Computed values

[HSE06+D3(BJ)] ZrMo2Se8 (P-3m1): volume = 26.5 Å³ per atom
[r2SCAN] CaF2 (Fm-3m), +2% uniaxial strain along [110]: lowest optical phonon at the zone centre (negative if imaginary) = 242.0 cm⁻¹, mean electronic relative permittivity = 2.187, long-wavelength refractive index (mean over directions) = 1.479 [measured: unstrained CaF2 (Fm-3m): refractive index 1.42 (approximate, infrared); unstrained CaF2 (fluorite, Fm-3m): electronic permittivity 2.05 (300 K, FT-IR reflectivity and transmittance with Lorentz fit)]
[PBEsol] La2AgAu3Si4 (C222): longitudinal speed of sound in a polycrystal = 4.584 km/s, transverse speed of sound in a polycrystal = 2.519 km/s, elastic Debye temperature = 313.0 K
[r2SCAN] K2Sr2AsP (P-4m2): mean electron mass = 0.25 electron masses
[LDA] Cs2SrMnI5Br (I4mm): net moment = 0.50 μB per atom
[PBEsol] CaPb4S5 (Immm) (remark: doubtful): static permittivity = 66.2
[r2SCAN] Sr3Mg3N2Sb2 (Fmmm): energy of formation = -0.87 eV per atom
[HSE06] Si4As7N (R3): density of states within about 0.4 eV of the Fermi level = 0.125 states/eV per atom
[PET-MAD-S 1.6 (machine-learned potential)] GaAl2N2P (Cm): bulk modulus = 152 GPa
[r2SCAN] Al3P2As (Imm2), at 1 GPa (remark: without LO-TO splitting): top optical phonon = 444 cm⁻¹
[PET-OMat-S (machine-learned potential)] LaCo2Ga2B (P4/mmm), shear strain of +2.25% between the [100] and [001] directions: energy relative to the unstrained cell = 1.836 meV/atom, shear stress = 1.687 GPa
[HSE06] TiTaAlN (P-6m2): theoretical band gap = 0.00 eV